Calculated properties

Formula  Space group  Case  Method  Calculated Eg [eV]  lab value
monoclinic SnSSe  Cm, no. 8  atomically thin sheet, 1L  HSE06@PBE  1.62  SnSSe (alloy, P-3m1): band gap 1.59 eV (nanostructure, diffuse reflectance)
zincblende indium arsenide  -  -  DFT-HSE06  0.20  band gap 0.35 eV (298 K)
Nowotny–Juza lithium zinc phosphide  -  (110) slab, t_film = 14.2 Å  PBE0@PBE  2.55  bulk LiZnP (F-43m): band gap 2.04 eV (optical measurement at room temperature)
3C-gallium phosphide  -  (110) slab, t_film = 17.3 Å  MS2  1.28  bulk GaP (zinc blende, F-43m): band gap 2.34 eV (10 K)
hexagonal TaSiC₂  P6₃mc, no. 186  (10-10) slab, t_film = 5.6 Å  DFT-PBE  0.00  -
ZB gallium arsenide  -  (110) slab, t_film = 12.2 Å  DFT-PBEsol  0.95  bulk GaAs (sphalerite, F-43m): band gap 1.42 eV (298 K)
NbMoS4  Cm  sheet, 2 layers  rVV10  0.00  -
hexagonal ZrNbN₂  P-6m2, no. 187  (11-20) slab, t_film = 7.6 Å  AM05  0.00  -